First-principles data

HSE06 run on K4OS (space group Pnna) finished: theoretical band gap = 2.4 eV
HSE06 run on trigonal In13Ga3Sb22 (space group P3m1, #156) finished: theoretical band gap = 0.0 eV
HSE06 run on orthorhombic DyIn3O6 (space group Pcca, #54) (remark: 4f levels left out) finished: theoretical band gap = 3.1 eV
HSE06 run on Bi3SbS6 (space group Cm) finished: theoretical band gap = 1.8 eV
r²SCAN run on pyrochlore Cd2Sb2O7 finished: theoretical band gap = 1.3 eV
HSE06 run on monoclinic Sr7CuIr16O48 (space group C2, #5) finished: theoretical band gap = 0.7 eV
r²SCAN run on triclinic Mg5Sb4O15 (space group P1, #1) finished: theoretical band gap = 1.8 eV
r²SCANh run on monoclinic CuGa15As15At (space group Cm, #8) finished: theoretical band gap = 0.9 eV
r²SCAN+D4 run on orthorhombic GaSi7Te2 (space group Cmc2_1, #36) finished: theoretical band gap = 0.8 eV
r²SCAN run on tetragonal CsTi6Ru8Os8Al8As2 (space group P4/mmm, #123) finished: theoretical band gap = 0.0 eV
r²SCAN run on rhombohedral LiInO2 (space group R-3m, #166) finished: theoretical band gap = 3.0 eV; vs experiment: LiInO2 (I41/amd): optical gap = 4.0 eV (from a Tauc plot, at an unstated temperature, by diffuse reflectance, on a powder)
r²SCANh run on GeTa2O6 (space group P1) finished: theoretical band gap = 3.1 eV
r²SCAN+rVV10 run on tetragonal NaTa2In (space group P4/nmm, #129) finished: theoretical band gap = 0.0 eV
HSE06 run on Cu2MgTiO4 (space group Pmn21) finished: theoretical band gap = 2.5 eV
HSE06 run on monoclinic VS (space group P2/m, #10) finished: theoretical band gap = 0.0 eV
HSE06 run on rhombohedral GaThTe3 (space group R-3, #148) finished: theoretical band gap = 1.5 eV
HSE06+D3 run on orthorhombic MgGa2SeS3 (space group Pnma, #62) finished: theoretical band gap = 2.9 eV
r²SCANh run on MgSc6C2O6 (space group Fm-3m) finished: theoretical band gap = 0.6 eV
HSE06 run on rankinite (Ca3Si2O7) finished: theoretical band gap = 6.2 eV
r²SCANh run on trigonal GdHf16Ta(CN2)9N18 (space group P3m1, #156) finished: theoretical band gap = 3.4 eV
r²SCAN+rVV10 run on CsKAgTeBr (space group Cmc21) finished: theoretical band gap = 1.1 eV
r²SCANh run on triclinic Sr24UW7N32 (space group P1, #1), no spin finished: theoretical band gap = 2.0 eV
r²SCAN+rVV10 run on titanite-type CaSi2O5 (space group C2/c, #15) finished: theoretical band gap = 5.9 eV
r²SCAN run on cubic Ta6Ni8Be15 (space group Fm-3m, #225) finished: theoretical band gap = 0.0 eV
r²SCAN run on orthorhombic Cr2IrPt (space group Cmcm, #63) finished: theoretical band gap = 0.0 eV
r²SCAN+rVV10 run on rhombohedral KSc4Zr6C9F2 (space group R-3m, #166) finished: theoretical band gap = 0.0 eV
HSE06 run on orthorhombic ZnSc2Se4 (space group Pnma, #62) finished: theoretical band gap = 2.1 eV; vs experiment: ZnSc2Se4 (Fd-3m): band gap = 1.33 eV (powder, band-to-band photoluminescence peak)
HSE06 run on tetragonal NbO(AsO4) (space group P4/n, #85) finished: theoretical band gap = 4.8 eV
HSE06+D3 run on orthorhombic Cs7AsS2 (space group Immm, #71) finished: theoretical band gap = 1.0 eV
HSE06 run on rhombohedral SrCu6HgIn6O14 (space group R-3, #148) finished: theoretical band gap = 1.7 eV
HSE06 run on Cd5I8 (space group P2/m) finished: theoretical band gap = 2.7 eV
HSE06 run on triclinic GdBi30CrSe40S8 (space group P1, #1) finished: theoretical band gap = 1.4 eV